Within r2SCAN+SOC, neutral V_In (6-fold site) in CsIn3 (F222) (supercell size: 24 atoms, chemical potential limit: In-rich) (remark: doubtful: it includes the strain energy of another functional's geometry) is found to have a formation energy of 1.39 eV.
Within r²SCAN, ordered Rh3Mg2In0.5Ga0.5 (I4/mmm) is found to have a V/N of 14.8 Å3/atom.
Within vdW-DF-cx, the Co2IrRh(100) surface (I-4m2) (5.4 Å slab) (remark: doubtful: it includes the strain energy of another functional's geometry) is found to have a surface energy per unit area of 3.42 J/m^2.
Within MACE-MPA-0 (machine-learned potential), the Al3Pd4Ti(11-20) surface (R-3m) (10.9 Å slab) is found to have a surface energy per unit area of 1.21 J/m^2.
Within HLE16, Hf substituting for Lu in La2YLuO6 (P21/c) (1 in 4) is found to have a computed largest energy gap near the Fermi level of 2.509 eV and a computed gap between the highest occupied and lowest unoccupied levels of 0.000 eV.
Within r²SCAN, the FeSbZr(11-20) surface (P6_3mc) (6.5 Å slab) (remark: doubtful) is found to have a WF of 3.99 eV.
Within vdW-DF-C09, the (100) surface of Pt2ZnGa2 (P4/mbm) (13.9 Å film) (remark: doubtful: it includes the strain energy of another functional's geometry) is found to have a surface energy per unit area of 1.98 J/m^2.
Within DFT-LDA, ordered In0.25Ga0.75As0.25P0.25Sb0.5 (I2_12_12_1) (remark: doubtful: it includes the strain energy of another functional's geometry) is found to have an alloy formation enthalpy from the P-4m2 parent compounds InGa3P2Sb2 and InGa3As2Sb2 of -0.179 meV atom⁻¹.
the Si2V2W(100) surface (P4/mbm) (12.9 Å slab) was studied in r2SCAN+SOC (remark: doubtful: it includes the strain energy of another functional's geometry), where its surface energy per unit area equals 2.50 J/m^2.
Within HSE, Sb_W in NiO4W (P2/c) (substitution level 1/4) (remark: not the ground state; doubtful) is found to have a computed largest energy gap near the Fermi level of 1.250 eV. Experiment gives NiO4W (P2/c) an optical gap of 3.0 eV (from a Tauc plot that assumes an indirect gap, at room temperature, by optical absorption, on a platelet of compacted powder).
Neutral V_Ge (site 2 of 5) in ordered Sn0.1Si0.4Ge0.5 (R3m) (relative to the pure elements, supercell of 30 atoms) was studied in SevenNet-l3i5 (machine-learned potential), where its formation energy equals 1.89 eV.
Mg2AlGaTe2Se3 (C2/m) was studied in rev-vdW-DF2, where its computed band gap equals 0.00 eV.
Within GGA-PBEsol, neutral Ba_i in BaK2S4Th (P2/m) (32 atoms per supercell) (remark: doubtful) is found to have a total spin moment per cell of 0.498 μ_B and a largest single-site spin moment (m_max) of 0.045 μ_B.
Within BEEF-vdW, neutral H_i in As3BGa4Sb2 (R3m) (40 atoms per supercell) (remark: doubtful) is found to have a total spin moment per cell of 0.477 μ_B and a largest single-site spin moment (m_max) of 0.115 μ_B.
Within PBEsol+DMFT, ordered TiCrAl0.5Ga5.5 (Fmm2) is found to have a max. long-lived d moment (PM state) of 1.871 μ_B and a max. d-shell μ_inst of 2.643 μ_B.
Within GGA-PBEsol, the Co4NiPt(11-20) surface (P6/mmm) (6.0 Å slab) is found to have an electronic DOS in a window of about ±0.2 eV centered on the Fermi energy of 1.152 states/eV per atom, a degree of spin polarisation around E_F of -74.47 % and a largest single-site spin moment (m_max) of 1.913 μ_B.
Within MACE-MPA-0 (machine-learned potential), the (100) surface of Fe2PdNi2 (P4/mbm) (6.7 Å film) is found to have a surface energy per unit area of 1.96 J/m^2.
Within r²SCAN, the ClEuF(100) surface (P4/nmm) (8.0 Å slab) is found to have a net magnetic moment μ of 2.33 μB/atom.
AlAsGa2S2Te (Cm) was studied in rSCAN (remark: doubtful: it includes the strain energy of another functional's geometry), where its alloy formation enthalpy from the Cm parent compounds Ga2AlAsTe3 and Ga2AlAsS3 equals 46.41 meV atom⁻¹.
Al2Mo3TaW2 (I4mm) was studied in MACE-MPA-0 (machine-learned potential), where its modulus of rigidity (Hill average) equals 72.67 GPa, its VRH Young's modulus equals 194.4 GPa, its highest Γ-point phonon frequency of the simulation cell equals 307.9 cm-1, its alloy formation enthalpy from the P4/mmm parent compounds Ta2WAl and Mo2WAl equals -5.658 meV atom⁻¹, its Poisson's ratio (Hill) equals 0.338 and its polycrystalline longitudinal elastic wave velocity v_l equals 5.028 km/s.
SnGe (Cm) was studied in HSEsol, where its electronic DOS in a window of about ±0.4 eV centered on the Fermi energy equals 0.054 states/eV per atom.
Within r²SCAN, AsCdNTh (R-3m) is found to have a computed largest energy gap near the Fermi level of 0.786 eV and a computed gap between the highest occupied and lowest unoccupied levels of 0.786 eV.
Within r²SCAN, Sr substituting for Eu in EuLaI4 (C2/c) (1 in 4) is found to have a substitution energy of -0.22 eV.
Within r²SCAN, a neutral Au interstitial in Sr2Pd4AuGa3 (P-4m2) (30-atom cell, from the pure elements) (remark: doubtful: a label or description may not fit the structure that was computed) is found to have a formation energy of 0.22 eV.